HSE06@PBE gives zinc-blende aluminum monophosphide (biaxially strained by -1% in the (110) plane) a calculated band gap of 2.2 eV. In experiments on unstrained AlP (F-43m), the band gap is 2.45 eV (300 K, indirect absorption edge).

DFT-PBEsol predicts that Ga5AlP5Sb (P3m1) has a density of 4.211 g/cm³, a mean distance to the nearest neighbour of 2.381 Å, a lattice constant a of 3.913 Å, a lattice constant c of 19.40 Å and a mean distance from the P site to its 4 nearest neighbours of 2.378 Å.

PBEsol+SOC predicts that BaMnS3 (P63/mmc) (spin-polarized, FM) has a magnetic moment of 0.6 μB/atom.

PBE+U predicts that Tl2VF5 (Cmcm) has a volume of 21 Å³/atom.

DFT-PBEsol predicts that a sheet of GeSe (on the lattice of GeS) (remark: without LO-TO splitting) has a highest zone-center phonon of 225 cm-1.

DFT-PBEsol gives ZrTiCo2Bi2 (P-4m2) (remark: doubtful) an electron effective mass of 1.87 m_e.

MS2 predicts that ZrMoC2 (P4/mmm) has a density of states within about 0.2 eV of the Fermi level of 0.417 states/eV per atom and a mean Fermi velocity of 6.368 10⁵ m/s.

DFT-PBE gives Cs2RhCl3I3 (R3m) (remark: doubtful) a volume of 39 Å³/atom.

GFN1-xTB (tight binding) gives In2PAs (Pm) ((001) biaxial strain, ε∥ = +1%, ε⊥ = 0) an energy relative to the unstrained cell of 2.279 meV/atom and a mean in-plane stress, positive in tension of 1.304 GPa.

PET-OMAD-S (machine-learned potential) gives AuCu2Cl3 (P3m1) a lowest optical phonon at the zone centre (negative if imaginary) of -53.96 cm⁻¹.

MACE-MPA-0 (machine-learned potential) predicts that manganese gallium nitride (Mn3GaN) (P4/mmm) (biaxially strained by +3% in the (001) plane) (remark: not the ground state) has an energy relative to the unstrained cell of 14.57 meV/atom and a mean in-plane stress, positive in tension of 6.724 GPa.

PET-MAD-S 1.6+D3(BJ) (machine-learned potential) predicts that Li2ScBiS4 (C2/m) has a lowest optical phonon at the zone centre (negative if imaginary) of 82.66 cm⁻¹.

rSCAN gives aluminium nitride (AlN) a calculated smallest direct gap of 4.716 eV. In the lab, it shows a band gap of 5.9 eV (hexagonal, 293 K).

DFT-r2SCAN gives Mn9Ag2CuO16 (C222) a magnetic moment of 1.2 μB/atom.

PET-OMAD-S (machine-learned potential) gives Ga3In2Sb5 (R3m) a bulk modulus of 45 GPa.

SevenNet-l3i5 (machine-learned potential) gives Cr3GaO (Pm-3m) (at 15 GPa) (remark: without LO-TO splitting) a highest zone-center phonon of 548 cm-1.

DFT-PBEsol predicts that BaPtSb (P-6m2) has a lattice constant a of 4.538 Å, a lattice constant c of 4.884 Å, a density of 8.660 g/cm³ and a mean distance to the nearest neighbour of 2.940 Å. In experiments on BaPtSb (P-6m2), a = 4.535, c = 4.884 Å.

DFT-PBEsol gives NbNiAl2 (I-4m2) (uniaxial strain ∥ [100]: -1%) a calculated band gap of 0.0 eV.

DFT-PBE gives half-Heusler titanium cobalt antimonide (biaxially strained by -2.4% in the (111) plane) a lattice constant a of 5.839 Å, a density of 7.638 g/cm³, a mean distance to the nearest neighbour of 2.502 Å, a shortest distance from Co to its first shell of neighbours of 2.494 Å, a longest distance from Co to its first shell of neighbours of 2.627 Å and a strain normal to the (111) plane of 2.127 %. Experimentally, unstrained TiCoSb (C1b half-Heusler, F-43m) has a = 5.883 Å (X-ray powder diffraction).

DFT (LDA) predicts that an isolated sheet of NbSeI2 has an electron affinity of 4.8 eV.

MACE-MPA-0 (machine-learned potential) predicts that CoNi3Cu2Sn2 (Pm) has a lowest optical phonon at the zone centre (negative if imaginary) of 84.69 cm⁻¹.

DFT-PBE predicts that LiCrAsBr (P3m1) (remark: without LO-TO splitting) has a highest zone-center phonon of 312 cm-1.

DFT-r2SCAN gives CoNi7Ge4Si4 (Pm) (+2% biaxial strain in the (010) plane) a lattice constant a of 5.285 Å, a lattice constant b of 3.264 Å, a lattice constant c of 11.70 Å, a density of 7.181 g/cm³, a mean distance to the nearest neighbour of 2.299 Å and a shortest distance from Si to its first shell of neighbours of 2.252 Å.

PBE+D3(BJ) gives WSTe (P-6m2) (+3% uniaxial strain along [1-100]) an energy relative to the unstrained cell of 8.496 meV/atom and a uniaxial stress, positive in tension of 4.670 GPa.